First-principles data

## Bi3CsMg2Zn2 (R-3m, #166)
PET-MAD-S 1.6 (machine-learned potential) results
remark: without LO-TO splitting
highest Γ-point phonon frequency: 296 cm^-1

## C4Hf2TaW (C2/m, #12)
DFT (PBEsol) results
remark: without LO-TO splitting
highest Γ-point phonon frequency: 703 cm^-1

## Co3Cu2Ni2 (C2/m, #12)
MACE-MPA-0 (machine-learned potential) results
remark: without LO-TO splitting
highest Γ-point phonon frequency: 254 cm^-1

## InLa2O6Sc (C2/m, #12)
SevenNet-l3i5 (machine-learned potential) results
remark: without LO-TO splitting
highest Γ-point phonon frequency: 637 cm^-1

## Ba5Cd (C2/m, #12)
HSE06 hybrid DFT results
remark: without LO-TO splitting
highest Γ-point phonon frequency: 88 cm^-1

## C16H6N4O4 (P21, #4), at 4.5 GPa
HSE06+D3(BJ) results
remark: without LO-TO splitting
highest Γ-point phonon frequency: 3372 cm^-1

## Al2C3W5 (R-3m, #166)
PET-OMat-S (machine-learned potential) results
remark: without LO-TO splitting
highest Γ-point phonon frequency: 639 cm^-1

## Au3Sc5 (P4/mmm, #123)
r2SCAN meta-GGA results
remark: without LO-TO splitting
highest Γ-point phonon frequency: 231 cm^-1

## C4H6Se4 (P21/c, #14)
rVV10 results
remark: without LO-TO splitting
highest Γ-point phonon frequency: 3097 cm^-1

## GaSb, -2.4% (001) biaxial strain, out-of-plane dimension fixed
PET-OMAD-S (machine-learned potential) results
remark: without LO-TO splitting
highest Γ-point phonon frequency: 230 cm^-1
experiment: GaSb (F-43m): highest zone-centre phonon 226 cm⁻¹ (by Raman scattering, on a bulk sample)

## B6TiV (Cm, #8)
DFT (PBEsol) results
remark: without LO-TO splitting
highest Γ-point phonon frequency: 854 cm^-1

## ordered ReSi0.5Ge0.5 (P21, #4)
SevenNet-0 (machine-learned potential) results
remark: without LO-TO splitting
highest Γ-point phonon frequency: 377 cm^-1

## Co3O4Sr (P4/mmm, #123)
MACE-MPA-0 (machine-learned potential) results
remark: without LO-TO splitting
highest Γ-point phonon frequency: 425 cm^-1

## Dy2MgS3 (P-3m1, #164)
PET-OMat-S (machine-learned potential) results
remark: without LO-TO splitting
highest Γ-point phonon frequency: 329 cm^-1

## Co2Mg2Sn (P4/mbm, #127)
r2SCAN meta-GGA results
remark: doubtful; without LO-TO splitting
highest Γ-point phonon frequency: 281 cm^-1

## Cu4IrTa (F-43m, #216)
optB88-vdW results
remark: without LO-TO splitting
highest Γ-point phonon frequency: 402 cm^-1

## CoCuTiZn (F-43m, #216)
PET-OMat-S (machine-learned potential) results
remark: without LO-TO splitting
highest Γ-point phonon frequency: 250 cm^-1

## Al2GeMgN4 (I-42m, #121)
PET-MAD-S 1.6 (machine-learned potential) results
remark: without LO-TO splitting
highest Γ-point phonon frequency: 735 cm^-1

## AuAlGeSe4 (I-4)
DFT (PBEsol) results
remark: without LO-TO splitting
highest Γ-point phonon frequency: 350 cm^-1

## Ba2WInO6 (Fm-3m)
PET-MAD-S 1.6 (machine-learned potential) results
remark: without LO-TO splitting
highest Γ-point phonon frequency: 708 cm^-1

## HfO10SnZr3 (R3m, #160)
SevenNet-0 (machine-learned potential) results
remark: without LO-TO splitting
highest Γ-point phonon frequency: 571 cm^-1

## Ni2Ti (Fd-3m, #227)
EAM (force field) results
remark: without LO-TO splitting
highest Γ-point phonon frequency: 404 cm^-1

## Lu3NZn (P4/mmm, #123)
DFT (PBEsol) results
remark: without LO-TO splitting
highest Γ-point phonon frequency: 347 cm^-1

## AlMn5Tl2 (I4/mmm, #139)
DFT (PBEsol) results
remark: not the ground state; without LO-TO splitting
highest Γ-point phonon frequency: 358 cm^-1

## O3SrZn2 (Immm, #71)
SevenNet-0 (machine-learned potential) results
remark: without LO-TO splitting
highest Γ-point phonon frequency: 542 cm^-1

## Cu3PbSe2Te2 (Fmm2, #42)
SevenNet-l3i5 (machine-learned potential) results
remark: without LO-TO splitting
highest Γ-point phonon frequency: 203 cm^-1

## Ba6O15Pd5 (R32, #155)
SevenNet-0 (machine-learned potential) results
remark: without LO-TO splitting
highest Γ-point phonon frequency: 571 cm^-1

## CuIn3La3Pt2 (P-62m, #189)
HSE06 hybrid DFT results
remark: without LO-TO splitting
highest Γ-point phonon frequency: 163 cm^-1

## EuAgAl3 (I4mm)
DFT (PBEsol) results
remark: without LO-TO splitting
highest Γ-point phonon frequency: 339 cm^-1

## β-Mn2O7V2 (C2/m, #12), -2.4% equibiaxial strain in (001)
r2SCAN meta-GGA results
remark: without LO-TO splitting
highest Γ-point phonon frequency: 811 cm^-1

## HgZn3S2Se2 (Pmm2)
HSE12s results
remark: without LO-TO splitting
highest Γ-point phonon frequency: 306 cm^-1

## Kr (P63/mmc, #194), ε_[1-100] = +2%, uniaxial
DFT-LDA results
remark: without LO-TO splitting
highest Γ-point phonon frequency: 65 cm^-1